DFT results

SbSe2 (R-3m) by r2SCAN+D4 → average volume per atom 26.3 Å3/atom
double perovskite Ca2FeSbO6 by r2SCAN+U → average volume per atom 11.7 Å3/atom
Zn3Te2Se (Cc) by r2SCAN meta-GGA → average volume per atom 26.5 Å3/atom
monoclinic HfO2 (P21/c) by r2SCAN meta-GGA → average volume per atom 11.5 Å3/atom [measured: volume = 11.53 Å³/atom (diffraction)]
LiBa3Sn3 (C2/m) by r2SCAN+rVV10 → average volume per atom 36.1 Å3/atom
CrTaO4 (I4_1md) by r2SCAN meta-GGA → average volume per atom 10.9 Å3/atom
TbPdTl (P-62m) by r2SCAN meta-GGA → average volume per atom 22.1 Å3/atom [measured: volume = 21.80 Å³/atom (diffraction)]
SiS2 (P2_1/c) by r2SCAN+rVV10 → average volume per atom 22.8 Å3/atom [measured: SiS2 (I-42d): volume = 21.34 Å³/atom (diffraction)]
LaMg12 (I4/mmm) by r2SCAN meta-GGA → average volume per atom 24.1 Å3/atom
Rb3In2Sb3 (Cmcm) by r2SCAN meta-GGA → average volume per atom 38.0 Å3/atom
Ti3NbC2 (R-3m) by DFT-LDA → average volume per atom 12.8 Å3/atom
ordered Mg0.75Zn0.25V4O9 (P1) by r2SCAN+U → average volume per atom 11.5 Å3/atom